First-principles data

Sr2Ag4Zn3In (P-4m2); HSE06; D(E) averaged from about 0.4 eV below to about 0.4 eV above E$_{F}$ 0.401 states/eV per atom
CdHgOSe (Pca2$_{1}$); PBEsol; bulk modulus B 61 GPa
Ti$_{3}$AsSe$_{3}$ (P6$_{3}$/m), (0001) face, thickness t = 7.0 Å; r2SCAN; mean NN distance 2.457 Å; distance between the top and bottom atomic planes of the slab 6.166 Å; minimum nearest-neighbour distance 2.419 Å
ordered In$_{0.625}$Ga$_{0.375}$Te$_{0.5}$Se$_{0.5}$ (Cm), neutral point defect Vac$_{\mathrm{In}}$ (site 5 of 5), 48-atom supercell; HISS (remark: doubtful); net magnetic moment of the simulation cell (spin only) 1 Bohr magnetons
MgCN2 (Pnma), P substituting for N (site 2 of 2), 1 in 16; HSE06; computed largest energy gap near the Fermi level 3.952 eV; computed energy gap between occupied and unoccupied states 3.952 eV
SrPd4Si4 (I4/m); PET-OMat-S (machine-learned potential) (remark: without LO-TO splitting); highest optical phonon frequency at Γ 380 cm-1
VSiSb (P4/nmm), (100) face, thickness t = 8.8 Å; HSE06; net magnetization 0.27 μB per atom
Pd5Ag3 (Cmmm); PBEsol; Debye temperature from elastic wave velocities 284.8 K
GdPtP (P-6m2), (11-20) surface, 4.1 Å film; SevenNet-l3i5 (machine-learned potential); specific surface energy 1.24 J/m2
Cs$_{2}$Rb$_{2}$RhO$_{4}$ (Cm); SCAN; computed VBM–CBM gap 1.07 eV
VB (vanadium monoboride) (P2$_{1}$/m); r2SCAN; mean atomic volume 9.0 Å3/atom; vs measured: VB (Cmcm): volume = 9.43 Å³/atom (diffraction)
MnS$_{6}$F$_{2}$ (C2/m), isolated sheet, 2L; HSE12s (remark: not the ground state); electron affinity 3.65 eV
SrTeO$_{4}$ (strontium tellurate) (P2/c), (010) face, thickness t = 18.1 Å; PBEsol; electron affinity 3.89 eV
YPt6Ga (P4/mmm), Sn substituting for Ga, 1 in 4; PBEsol; ΔE$_{sub}$ 0.19 eV
ordered Ga$_{0.375}$Al$_{0.625}$As (Pm), neutral point defect Vac$_{\mathrm{As}}$ (site 8 of 8), 32-atom supercell; r2SCAN; average outward displacement of the defect's nearest neighbors -0.220 Å; displacement d$_{max}$ of the most displaced host atom 0.243 Å
Mn$_{2}$CoAl (F$\bar{4}$3m); r²SCAN+rVV10 (remark: doubtful: the run may have ended in a false, metastable or unconverged electronic or spin state); maximum site-projected spin moment 3.610 Bohr magnetons